{"compound": "CdCaAsI", "space_group": "Pmm2", "system": "at 1 GPa", "method": "DFT (PBE)", "volume [Å^3/atom]": 37.9}
{"compound": "Ruddlesden–Popper Co3La4O10", "space_group": "I4/mmm", "method": "DFT (PBEsol)", "volume [Å^3/atom]": 11.6}
{"compound": "Hf2SnBaO6", "space_group": "P4/mmm", "system": "at 5 GPa", "method": "PET-OMat-S (machine-learned potential)", "volume [Å^3/atom]": 14.1}
{"compound": "TaPO5", "space_group": "C2/c", "system": "-2.4% biaxial strain in the (100) plane", "method": "DFT (PBEsol)", "volume [Å^3/atom]": 12.4, "experiment": "unstrained TaPO5 (P21/c): volume = 14.08 Å³/atom (diffraction)"}
{"compound": "wurtzite AlN", "space_group": "P63mc", "system": "+2% uniaxial strain along [11-20]", "method": "MEAM (force field)", "volume [Å^3/atom]": 10.5, "experiment": "unstrained AlN (P63mc): volume = 10.43 Å³/atom (diffraction)"}
{"compound": "niobium dicarbide (NbC2)", "space_group": "P6/mmm", "method": "DFT (PBE)", "volume [Å^3/atom]": 9.1}
{"compound": "Mg3Na2P2S", "space_group": "P4/mmm", "method": "DFT (r2SCAN)", "volume [Å^3/atom]": 19.0}
{"compound": "AlIn5N6", "space_group": "R3", "system": "-1.2% biaxial strain in the (0001) plane", "method": "DFT (PBE)", "volume [Å^3/atom]": 14.8}
{"compound": "Sc4InN5", "space_group": "I4/m", "method": "DFT (PBE)", "volume [Å^3/atom]": 11.8}
{"compound": "tetragonal magnesium fluoride", "system": "started as rutile", "method": "SevenNet-l3i5 (machine-learned potential)", "volume [Å^3/atom]": 11.3, "experiment": "volume = 10.88 Å³/atom (diffraction)"}
{"compound": "Ru", "space_group": "Im-3m", "system": "at 4 GPa", "method": "GFN1-xTB (tight binding)", "volume [Å^3/atom]": 14.9, "experiment": "Ru (P63/mmc) at ambient pressure: volume = 13.57 Å³/atom (diffraction)"}
{"compound": "TlAgK2I6", "space_group": "Fm-3m", "system": "at 2 GPa", "method": "MACE-MPA-0 (machine-learned potential)", "volume [Å^3/atom]": 39.9}
{"compound": "rhombohedral lanthanum aluminate", "space_group": "R-3c", "method": "MACE-MPA-0 (machine-learned potential)", "volume [Å^3/atom]": 11.2, "experiment": "volume = 10.85 Å³/atom (diffraction)"}
{"compound": "MoSTe", "space_group": "P63mc", "method": "PBE+D3(BJ)", "volume [Å^3/atom]": 20.2}
{"compound": "SrSiS2F2", "space_group": "Pmn21", "method": "rev-vdW-DF2", "volume [Å^3/atom]": 20.2}
{"compound": "InZr2C MAX phase", "space_group": "P63/mmc", "system": "-3% uniaxial strain along [0001]", "method": "DFT (r2SCAN)", "volume [Å^3/atom]": 18.1}